## monoclinic GaCs3O3 (C2/m)
DFT (r2SCAN) results
calculated band gap: 3.43 eV

## rhombohedral Au3K3Sb2 (R-3m)
r²SCAN+rVV10 results
calculated band gap: 1.15 eV

## rhombohedral InAuSe2 (R-3m)
hybrid DFT (HSE06) results
calculated band gap: 0.80 eV

## tetragonal WCaBa2O6 (I4/m)
hybrid DFT (HSE06) results
calculated band gap: 4.41 eV
experiment: optical gap = 3.6 eV (at room temperature, from the onset of optical absorption)

## DyNi2B2C (I4/mmm)
DFT (r2SCAN) results
remark: 4f levels left out
calculated band gap: 0.00 eV
experiment: band gap = 0 eV (a metal, no gap)

## Ga4SnC4 (P63mc)
hybrid DFT (HSE06) results
calculated band gap: 1.36 eV

## tetragonal Pb3La6N2 (I4/mmm)
hybrid DFT (HSE06) results
calculated band gap: 0.00 eV

## TlLa(CO3)2 (C2/c)
G0W0 with spin-orbit coupling results
calculated band gap: 6.99 eV